DFT results

2H-SnS2 | vdW-DF-cx | V/N: 23 A^3/atom
AlNO4 (space group P3_221) | PBE | electron band mass: 0.58 m_e
Zr5Hf3N8 (space group P-6m2), uniaxial strain ε = +1.5% along [0001] | PW91 | DOS within ~0.4 eV of EF: 0.279 states/eV per atom
D019 AlTi3 | PET-OMat-S (machine-learned potential) | formation energy from the elements: -0.3 eV/atom; vs experiment: formation enthalpy -96 kJ/mol
CrBa2O3F (space group P4/nmm) | r2SCAN | max. atomic spin moment ms: 2.820 μ_B
GaSc2YN4 (space group I4/mmm), -3% equibiaxial strain in (100) | SevenNet-l3i5 (machine-learned potential) | strain energy: 31.05 meV per atom | half-trace of the in-plane stress tensor (compression negative): -14.83 GPa
AlScO3 (space group R-3c), pressure: 15 GPa | r2SCAN | hole effective mass (harmonic mean over directions): 0.931 m_e
SnPbO3 (space group P4mm) | MACE-MPA-0 (machine-learned potential) | formation energy from the elements: -1.5 eV/atom